Measurements on unstrained SiO2 (P42/mnm) find an optical gap of 8.75 eV (single crystal, 290 K, optical absorption threshold).
Task: estimate the mBJ result for SiO2 (P6222) (+0.5% biaxial strain in the (0001) plane).
Answer: calculated minimum vertical band gap 8.556 eV

Q: What does GW (G0W0@PBE) give for Mg2OsH6 (Fm-3m) (+3% biaxial strain in the (111) plane)?
A: The calculated minimum vertical band gap is 4.549 eV.

Q: What does DFT (PBE) give for Hf2GeO6 (Immm)?
A: The calculated minimum vertical band gap is 1.078 eV.

In the lab, HgS (α (cinnabar, hexagonal), P3121) shows a band gap of 2.0 eV.
Task: estimate the HSE06 hybrid DFT result for wurtzite HgS (P63mc).
Answer: calculated minimum vertical band gap 0.409 eV

Experiment gives unstrained CdCl2 (R-3m) a band gap of 6.4 eV (single crystal, near-normal-incidence reflectance).
Task: estimate the HSE06@PBE result for CdCl2 (R-3m) (-1% biaxial strain in the (0001) plane).
Answer: calculated minimum vertical band gap 4.956 eV

Q: What does MS2 give for Zn3Cd3S5Se (P3m1)?
A: The calculated minimum vertical band gap is 1.514 eV.

In experiments on unstrained GaP (zincblende, F-43m), the smallest direct gap is 2.78 eV (300 K).
Q: What does DFT (PBE) give for zinc-blende GaP (on the lattice of AlP)?
A: The calculated minimum vertical band gap is 1.567 eV.

Task: estimate the r2SCANh result for Si2N2O (Cmc2_1).
Answer: calculated minimum vertical band gap 6.360 eV

Q: What does B3LYP give for TiSiO4 (F-43m)?
A: The calculated minimum vertical band gap is 6.135 eV.

Q: What does HSE06@PBE give for Zn4SeS3 (P-43m) (at 15 GPa)?
A: The calculated minimum vertical band gap is 3.395 eV.

Q: What does GW (G0W0@LDA) give for AlGa2As3 (P3m1)?
A: The calculated minimum vertical band gap is 1.207 eV.

In experiments on MgZnO2 (alloy, P63mc), the band gap is 4.5 eV (film).
Task: estimate the HSE06@PBE result for MgZnO2 (P4/mmm) (-4.5% uniaxial strain along [100]).
Answer: calculated minimum vertical band gap 4.543 eV

Q: What does r2SCAN meta-GGA give for MgZnSSe (P3m1) (at 3 GPa)?
A: The calculated minimum vertical band gap is 2.679 eV.

Q: What does SCAN give for NbAlO4 (P2_1/c)?
A: The calculated minimum vertical band gap is 2.566 eV.

Experiment gives In0.20Ga0.80N (alloy, P63mc) a band gap of 2.4 eV (film, 298 K, n-type, corrected for Fermi energy using interpolated electron mass, resonant Raman scattering).
Task: estimate the DFT (PBE) result for Ga4InN5 (R3m).
Answer: calculated minimum vertical band gap 0.521 eV

Task: estimate the HSE06@PBE result for delafossite TaAgN2 (R-3m) (+2% biaxial strain in the (0001) plane).
Answer: calculated minimum vertical band gap 2.405 eV